DFT results

Measurements on PdSi (MnP type, Pnma) find a density of 7.693 g/cm³ (X-ray density). cubic PdSi in P213, No. 198 was studied in PBEsol, where its density equals 7.928 g/cm³, its mean distance to the nearest neighbour equals 2.561 Å, its lattice constant a equals 4.830 Å and its mean distance from the Pd site to its 13 nearest neighbours equals 2.773 Å.

monoclinic SbAl5PAs5 in Cm, No. 8 was studied in r2SCAN, where its density equals 3.884 g/cm³, its mean distance to the nearest neighbour equals 2.452 Å, its lattice constant a equals 18.40 Å, its lattice constant b equals 4.026 Å, its lattice constant c equals 8.025 Å and its β of the conventional cell equals 107.7 °.

Within PBEsol, monoclinic ZnSnS2 in Pm, No. 6 is found to have a density of 4.518 g/cm³, a mean distance to the nearest neighbour of 2.403 Å, a lattice constant a of 3.905 Å, a lattice constant b of 3.918 Å, a lattice constant c of 6.221 Å and a β of the conventional cell of 106.6 °.

orthorhombic InAl2Sb3 in Imm2, No. 44 was studied in r2SCAN, where its density equals 4.726 g/cm³, its mean distance to the nearest neighbour equals 2.697 Å, its lattice constant a equals 4.454 Å, its lattice constant b equals 13.36 Å, its lattice constant c equals 6.307 Å and its mean distance from the Al site to its 4 nearest neighbours equals 2.683 Å.

Within PBE+D3(BJ), hexagonal ordered WSe0.5Te1.5 in P-6m2, No. 187 (ordering with P3m1 symmetry, 15% of pairs unlike) is found to have a density of 9.942 g/cm³, a mean distance to the nearest neighbour of 2.679 Å, a lattice constant a of 3.441 Å and a lattice constant c of 27.02 Å.

tetragonal Mg6ZnS7 in I-4m2, No. 119 was studied in LDA, where its density equals 2.409 g/cm³, its mean distance to the nearest neighbour equals 2.400 Å, its lattice constant a equals 3.921 Å, its lattice constant c equals 39.06 Å and its mean distance from the Mg site to its 4 nearest neighbours equals 2.420 Å.

In experiments on FeNi (tetrataenite, P4/mmm), the density is 8.275 g/cm³ (calculated from cell). cubic FeNi in Pm-3m, No. 221 was studied in PBEsol, where its density equals 8.599 g/cm³, its mean distance to the nearest neighbour equals 2.431 Å, its lattice constant a equals 2.807 Å and its shortest distance from Ni to another atom equals 2.431 Å.

As measured, Si3N4 (β, P63/m) has a density of 3.1 g/cm³ (ceramic, hot-pressed). willemite-II Si3N4 in I-43d, No. 220 was studied in PBEsol, where its density equals 3.470 g/cm³, its mean distance to the nearest neighbour equals 1.746 Å, its lattice constant a equals 6.451 Å and its shortest distance from Si to another atom equals 1.746 Å.

Within PBEsol, spinel Sc2MnSe4 (-4.5% [001] uniaxial strain) is found to have a density of 4.690 g/cm³, a mean distance to the nearest neighbour of 2.526 Å, a shortest distance from Sc to its first shell of neighbours of 2.663 Å, a longest distance from Sc to its first shell of neighbours of 2.688 Å and a mean transverse strain of 1.809 %.

Within rVV10, CuSn2ZnO4 in P4/nmm is found to have a density of 5.783 g/cm³, a mean distance to the nearest neighbour of 2.071 Å, a lattice constant a of 3.888 Å, a lattice constant c of 16.35 Å and a mean distance from the Cu site to its 4 nearest neighbours of 1.984 Å.

Within PBE, tetragonal HgMg2SeTe2 in I-4m2, No. 119 is found to have a density of 4.970 g/cm³, a mean distance to the nearest neighbour of 2.732 Å, a lattice constant a of 4.550 Å, a lattice constant c of 18.83 Å and a mean distance from the Mg site to its 4 nearest neighbours of 2.722 Å.

trigonal Zn6SSe5 in P3m1, No. 156 was studied in PBEsol, where its density equals 5.180 g/cm³, its mean distance to the nearest neighbour equals 2.409 Å, its lattice constant a equals 3.948 Å, its lattice constant c equals 19.46 Å and its mean distance from the Zn site to its 4 nearest neighbours equals 2.423 Å.

TaTiS2Se2 in C2/m was studied in PBE+D3(BJ), where its density equals 6.342 g/cm³, its mean distance to the nearest neighbour equals 2.476 Å, its lattice constant a equals 13.11 Å, its lattice constant b equals 3.400 Å, its lattice constant c equals 5.897 Å and its β of the conventional cell equals 116.1 °.

When TiRh (Pm-3m) is measured, a = 3.126 Å (CsCl type, 1273 K, X-ray diffraction). When TiRh (phase not stated) is measured, the density is 8.31 g/cm³. B2 TiRh was studied in PBE, where its density equals 8.324 g/cm³, its mean distance to the nearest neighbour equals 2.693 Å, its lattice constant a equals 3.110 Å and its mean distance from the Ti site to its 8 nearest neighbours equals 2.693 Å.

orthorhombic Pb2ZrSnO6 in Amm2, No. 38 was studied in PBEsol, where its density equals 8.503 g/cm³ and its mean distance to the nearest neighbour equals 2.137 Å.

tetragonal La4FeCo3Si4 in I-42m, No. 121 was studied in PBEsol, where its density equals 6.540 g/cm³, its mean distance to the nearest neighbour equals 2.537 Å, its lattice constant a equals 5.619 Å, its lattice constant c equals 14.48 Å and its mean distance from the Co site to its 4 nearest neighbours equals 2.300 Å.

Within PBE, monoclinic Y4SbO4Cl in P2/m, No. 10 is found to have a density of 5.186 g/cm³, a mean distance to the nearest neighbour of 2.412 Å, a lattice constant a of 6.697 Å, a lattice constant b of 3.888 Å, a lattice constant c of 7.096 Å and a β of the conventional cell of 91.15 °.

orthorhombic TiNbO4 in Cmmm, No. 65 was studied in PBE, where its density equals 4.997 g/cm³, its mean distance to the nearest neighbour equals 2.003 Å, its lattice constant a equals 6.683 Å, its lattice constant b equals 6.825 Å, its lattice constant c equals 2.984 Å and its shortest distance from Nb to another atom equals 2.029 Å.

Within PBEsol, hexagonal ZrSi2C3 in P63mc, No. 186 is found to have a density of 4.178 g/cm³, a mean distance to the nearest neighbour of 1.938 Å, a lattice constant a of 3.211 Å, a lattice constant c of 16.33 Å and a mean distance from the Zr site to its 4 nearest neighbours of 2.131 Å.

Cs2CdPbBr6 in Fm-3m was studied in PBEsol, where its density equals 4.841 g/cm³, its mean distance to the nearest neighbour equals 3.013 Å, its lattice constant a equals 11.35 Å and its mean distance from the Br site to its 2 nearest neighbours equals 2.837 Å.

Within PBEsol, cubic Ag3Ni in Pm-3m, No. 221 is found to have a density of 10.54 g/cm³, a mean distance to the nearest neighbour of 2.771 Å, a lattice constant a of 3.919 Å and a mean distance from the Ag site to its 12 nearest neighbours of 2.771 Å.

When unstrained SrSe (Fm-3m) is measured, the density is 4.54 g/cm³. Within PBEsol, rock-salt SrSe (+1% equibiaxial strain in (001)) is found to have a density of 4.574 g/cm³, a mean distance to the nearest neighbour of 3.089 Å, a shortest distance from Sr to its first shell of neighbours of 3.089 Å, a longest distance from Sr to its first shell of neighbours of 3.129 Å and a strain normal to the (001) plane of -0.276 %.

Within PBE+D3(BJ), hexagonal SnMoSe2Te2 in P-6m2, No. 187 is found to have a density of 7.238 g/cm³, a mean distance to the nearest neighbour of 2.910 Å, a lattice constant a of 3.315 Å, a lattice constant c of 15.13 Å and a mean distance from the Sn site to its 6 nearest neighbours of 3.282 Å.

Within PBE, monoclinic Na2RuO3 in C2/m, No. 12 is found to have a density of 4.670 g/cm³, a mean distance to the nearest neighbour of 2.127 Å, a lattice constant a of 5.472 Å, a lattice constant b of 9.479 Å, a lattice constant c of 5.666 Å and a β of the conventional cell of 109.3 °.

Within PBEsol, monoclinic LaTaO4 in C2/m, No. 12 is found to have a density of 6.436 g/cm³, a mean distance to the nearest neighbour of 1.999 Å, a lattice constant a of 13.96 Å, a lattice constant b of 3.998 Å, a lattice constant c of 7.374 Å and a β of the conventional cell of 105.7 °.

Within rev-vdW-DF2, orthorhombic MgZnSn2H6 in Amm2, No. 38 is found to have a density of 3.064 g/cm³, a mean distance to the nearest neighbour of 1.673 Å, a lattice constant a of 6.504 Å, a lattice constant b of 3.022 Å, a lattice constant c of 18.37 Å and a mean distance from the Zn site to its 4 nearest neighbours of 2.292 Å.

Within PBE, orthorhombic Fe4GaAlB4 in Cmmm, No. 65 (spins antiparallel between neighbouring (001) planes) is found to have a density of 6.497 g/cm³ and a mean distance to the nearest neighbour of 2.002 Å.

tetragonal CuGaF2Cl2 in P4mm, No. 99 was studied in PBE+D3(BJ), where its density equals 4.197 g/cm³, its mean distance to the nearest neighbour equals 2.163 Å and its lattice constant a equals 3.456 Å.

In the lab, CuGaSe2 (chalcopyrite, I-42d) shows a density of 5.45 g/cm³. orthorhombic CuGaSe2 in Pmn21, No. 31 was studied in LDA, where its density equals 5.714 g/cm³ and its mean distance to the nearest neighbour equals 2.350 Å.

Within PBEsol, ScGaAs2O8 in P-4 is found to have a density of 2.963 g/cm³, a lattice constant a of 5.289 Å and a lattice constant c of 7.862 Å.

Experiment gives AlP (F-43m) a density of 2.42 g/cm³ and a = 5.431 Å (cubic). B3 AlP was studied in PBE, where its density equals 2.306 g/cm³, its mean distance to the nearest neighbour equals 2.384 Å, its lattice constant a equals 5.506 Å and its mean distance from the Al site to its 4 nearest neighbours equals 2.384 Å.

Measurements on BaTiO3 (R3m) find a = 5.655, c = 6.955 Å (diffraction). Measurements on BaTiO3 (phase not stated) find a density of 6.02 g/cm³ (with 0.45 wt% Fe2O3). rhombohedral BaTiO3 in R3m, No. 160 was studied in PBEsol, where its density equals 6.024 g/cm³, its mean distance to the nearest neighbour equals 2.061 Å, its lattice constant a equals 5.658 Å, its lattice constant c equals 6.956 Å and its shortest distance from Ti to another atom equals 1.883 Å.